First-principles data

Experiment gives Fe2 N1 (Pbcn) an ordered moment of 0.06 μB (for Fe, average moment per Fe). trigonal Fe2 N1 (P-3m1, #164) was studied in WC, where its DOS within ~0.2 eV of EF equals 1.066 states/eV per atom, its average vF equals 2.552 10⁵ m/s, its spin polarization near EF equals -49.30 % and its largest local spin magnetic moment μ_spin equals 1.611 Bohr magnetons.
monoclinic O2 Sc6 Sn1 Zr1 (Cm, #8) was studied in AM05, where its DOS within ~0.2 eV of EF equals 1.040 states/eV per atom.
Within v2-sregTM, cubic Ca1 Mg1 (Pm-3m, #221) is found to have a DOS within ~0.2 eV of EF of 0.903 states/eV per atom and an average vF of 5.659 10⁵ m/s.
Within PBEsol, rhombohedral Co1 Cr2 Se6 Ti1 (R3, #146) is found to have a DOS within ~0.2 eV of EF of 0.537 states/eV per atom, a spin polarization near EF of -30.40 % and a largest local spin magnetic moment μ_spin of 2.552 Bohr magnetons.